pyrochlore-type La2Zr2O7: calculated and measured properties

Shear modulus. Calculations give 92.1 GPa with PBE0, 89 GPa with DFT (r2SCAN), 86 GPa with revTPSS, 92.1 GPa with DFT (LDA), 95.5 GPa with HSEsol, 83 GPa with DFT-PBE, 90.5 GPa with r²SCAN+D3, 87.7 GPa with DFT-PBEsol, 82 GPa with BEEF-vdW, 85.8 GPa with optB86b-vdW, 85.3 GPa with optB88-vdW, 95.2 GPa with HSE06+D3, 91.9 GPa with hybrid DFT (HSE06) and 95.7 GPa with r²SCAN0. Measurements give 94.2 GPa (pyrochlore, ceramic, 298 K, fully dense value, ultrasonic pulse-echo).

Thermal expansion at 300 K. Calculations give 10.5 10⁻⁶/K with r²SCAN, fully quasi-harmonic, 11.1 10⁻⁶/K with PBEsol, fully quasi-harmonic, 9.7 10⁻⁶/K with r²SCAN, quasi-harmonic to first order, 9.7 10⁻⁶/K with DFT (r2SCAN) and 10.3 10⁻⁶/K with PBEsol, quasi-harmonic to first order. Experiment gives 9.18 10⁻⁶/K, 9 10⁻⁶/K (298 to 1273 K) and 9.1 10⁻⁶/K (pyrochlore, 293 to 1273 K, mean value).

Lattice constant a. Calculations give 10.83 Å with optB88-vdW, 10.74 Å with DFT-PBEsol, 10.65 Å with DFT (LDA), 10.86 Å with DFT-PBE, 10.8 Å with revPBE+D3, 10.81 Å with DFT (r2SCAN), 10.8 Å with optB86b-vdW, 10.77 Å with r²SCAN0, 10.78 Å with MS2, 10.79 Å with vdW-DF3-opt2, 10.8 Å with r²SCANh, 10.78 Å with hybrid DFT (HSE06), 10.78 Å with PBE0 and 10.97 Å with BLYP. In the lab it is 10.805 Å (pyrochlore), 10.807 Å (polycrystal, X-ray diffraction), 10.774 Å (pyrochlore, powder XRD) and 10.793 Å (298 K).

Volume. Calculations give 14.7 Å³/atom with BEEF-vdW, 14.54 Å³/atom with PET-OMat-S (machine-learned potential), 14.37 Å³/atom with DFT (r2SCAN), 14.3 Å³/atom with optB86b-vdW, 14.28 Å³/atom with r²SCAN+D4, 14.34 Å³/atom with MS0, 14.49 Å³/atom with PET-OMAD-S (machine-learned potential), 14.07 Å³/atom with DFT-PBEsol, 14.22 Å³/atom with MS2, 14.34 Å³/atom with rev-vdW-DF2, 14.26 Å³/atom with r²SCAN+D3, 14.25 Å³/atom with PBE0, 14.74 Å³/atom with rVV10 and 14.25 Å³/atom with hybrid DFT (HSE06). Experiment gives 14.35 Å³/atom (diffraction) and 14.26 Å³/atom (diffraction).

Static dielectric constant. Calculations give 27 with HSEsol, 30.4 with hybrid DFT (HSE06), 30.2 with DFT (r2SCAN) and 28.7 with r²SCANh. Measurements give 25 (ceramic).

Density. Calculations give 5.88 g/cm³ with BEEF-vdW, 6.06 g/cm³ with r²SCAN+rVV10, 6.04 g/cm³ with r²SCANh, 6.139 g/cm³ with DFT-PBEsol, 6.01 g/cm³ with DFT (r2SCAN), 6.19 g/cm³ with HSEsol, 6.06 g/cm³ with hybrid DFT (HSE06) and 5.939 g/cm³ with DFT-PBE. Experiment gives 6.05 g/cm³ (pyrochlore, ceramic, theoretical X-ray density, XRD lattice constant), 5940 kg/m³, or 5.94 g/cm³ and 6.07 g/cm³ (pyrochlore, single crystal, X-ray density, X-ray diffraction).

Bulk modulus. Calculations give 163 GPa with B3LYP, 163 GPa with PBE+D3, 165 GPa with LAK, 157 GPa with DFT-PBE, 171 GPa with r²SCAN+D4, 170 GPa with DFT (r2SCAN), 169 GPa with DFT-PBEsol, 149 GPa with revPBE, 172 GPa with hybrid DFT (HSE06), 153 GPa with BEEF-vdW, 181 GPa with DFT (LDA), 165 GPa with optB86b-vdW, 172 GPa with PBE0 and 163 GPa with rev-vdW-DF2. In the lab it is 171 GPa (pyrochlore, 298 K, value for fully dense material, ultrasonic pulse-echo) and 168 GPa (powder, synchrotron XRD in a diamond anvil cell).

Lattice thermal conductivity at 300 K. Calculations give 2.35 W/(m K) with Boltzmann equation in r²SCAN, 9.2 W/(m K) with Slack's formula on r²SCAN's elastic constants, 2.3 W/(m K) with DFT (r2SCAN) and 2.1 W/(m K) with Boltzmann equation in the hybrid HSE06. In the lab it is 1.6 W/(m K) (thermal conductivity, pyrochlore, approximate).

Young's modulus. Calculations give 205 GPa with BLYP, 225 GPa with B3LYP, 212 GPa with rVV10, 243 GPa with HSE06+D3, 224 GPa with DFT-PBEsol, 235 GPa with PBE0, 219 GPa with optB86b-vdW, 234 GPa with hybrid DFT (HSE06), 225 GPa with MS2, 231 GPa with r²SCAN+rVV10, 212 GPa with DFT-PBE, 218 GPa with optB88-vdW, 236 GPa with DFT (LDA) and 228 GPa with DFT (r2SCAN). Measurements give 239 GPa (powder) and 236.2 GPa (polycrystal, 95.5% dense, pulse-echo).

Transverse speed of sound. Calculations give 3.86 km/s with DFT (r2SCAN) and 3.86 km/s with r²SCAN, from the elastic constants. Measurements give 3.72 km/s (polycrystal, 98.75% dense, ultrasonic reflection).